Compound & Space group & System & Method & Remark & Result & experiment \\
\hline
ScAsO₄ & I4̄ & - & PBE0 & - & theoretical smallest direct gap 7.160 eV & - \\
LaNbO4 & Cmmm & - & HSE06@PBE & - & theoretical smallest direct gap 4.519 eV & LaNbO4 (monoclinic fergusonite, C2/c): band gap = 4.35 eV (powder, UV-vis diffuse reflectance) \\
Nb₆Zn₇ & R3̄m & -3% biaxial strain in the (0001) plane & DFT-LDA & - & density of states within about 0.4 eV of the Fermi level 0.632 states/eV per atom; mean in-plane stress, positive in tension -11.27 GPa & - \\
Cu₄In₃AlO₈ & P2/m & -1% uniaxial strain along [001] & PET-OMAD-S (machine-learned potential) & - & volume 13 Å³ per atom & - \\
In₂GeHfO₇ & Cm & - & GGA-PBE & doubtful & hole mass (harmonic mean over directions) 2.323 m_e & - \\
CsLuSn₂O₆ & I4̄2m & - & GGA-PBEsol & - & formation energy -2.0 eV per atom & - \\
WMoSeTe₃ & P3m1 & -2% biaxial strain in the (0001) plane & HSE06@PBE & - & theoretical smallest direct gap 1.490 eV & - \\
TlSbTe₂ & R3̄m & - & PET-OMat-S (machine-learned potential) & - & lowest optical phonon at the zone centre (negative if imaginary) 32.92 cm⁻¹ & - \\
MgCdZnSe₃ & P3m1 & - & PET-OMAD-S+D3(BJ) (machine-learned potential) & - & formation energy -0.7 eV per atom & - \\
Mo₄SeTe₇ & P3m1 & +0.5% biaxial strain in the (0001) plane & rev-vdW-DF2 & - & volume 25 Å³ per atom & - \\
beta-RuP₄ & P1̄ & - & GGA-PBE & doubtful: it includes the strain energy of another functional's geometry & formation energy -0.5 eV per atom & - \\
beta-K₂Hg₃Ge₂S₈ & - & +3% uniaxial strain along [100], other dimensions held & GGA-PBEsol & - & energy relative to the unstrained cell 2.032 meV/atom; uniaxial stress, positive in tension 0.938 GPa & - \\